When HfVO4 in P21 (no spin) is calculated with GGA-PBEsol, the computed band gap is 0.0 eV.
We ran PBE0 on α-trisilicon tetranitride (+4.5% [11-20]/[0001] shear strain) and found that its computed band gap is 6.8 eV. As measured, unstrained Si3N4 (P31c) has an optical gap of 5.6 eV (powder, diffuse reflectance edge).
When InAl2F9 in P4/mmm, tetragonal (P = 3 GPa) is calculated with HSE06, the computed band gap is 7.3 eV.
We ran r²SCAN on AuSn2Sb2 in P-3m1, trigonal (P = 2 GPa) and found that its computed band gap is 0.0 eV.
We ran HSE06 on AlBN2 in P-6m2, hexagonal and found that its computed band gap is 3.6 eV.
When GeHf5N8 in I-4 (-2.25% biaxial strain in the (001) plane) is calculated with HSE06@PBE, the computed band gap is 2.9 eV.
We ran r²SCAN on ordered Hf0.5Zr0.5O2 in Pc, monoclinic (P = 12 GPa) and found that its computed band gap is 4.9 eV.
When SnGeTe2 in C2/m (R-3m order) is calculated with RPBE, the computed band gap is 0.2 eV.
When WZrS4 in P2221, orthorhombic is calculated with HSEsol, the computed band gap is 0.0 eV.
We ran GGA-PBEsol on InAlPAs in Pmm2, orthorhombic (P = 1 GPa) and found that its computed band gap is 0.9 eV.
We ran r²SCAN on InAl2 in I4/mmm, tetragonal (P = 4 GPa) and found that its computed band gap is 0.0 eV.
We ran GGA-PBE on PtAgCu3 in R3m, rhombohedral and found that its computed band gap is 0.0 eV.
When wurtzite aluminum monophosphide in P63mc, hexagonal is calculated with HSE06, the computed band gap is 2.7 eV. In experiments on AlP (F-43m), the band gap is 2.45 eV (300 K, indirect absorption edge).
We ran HSE06@PBE on LuGaO3 in P63/mmc, hexagonal (biaxial ε_∥ = +0.5%, (0001) plane) and found that its computed band gap is 4.4 eV.
We ran revTPSS on IrPtAl2 in P4/mmm, tetragonal (biaxial ε_∥ = +2%, (001) plane) and found that its computed band gap is 0.0 eV.
We ran r²SCAN on CaTe (calcium monotelluride) in P63/mmc, hexagonal and found that its computed band gap is 2.4 eV. In the lab, CaTe (Fm-3m) shows an optical gap of 4.1 eV.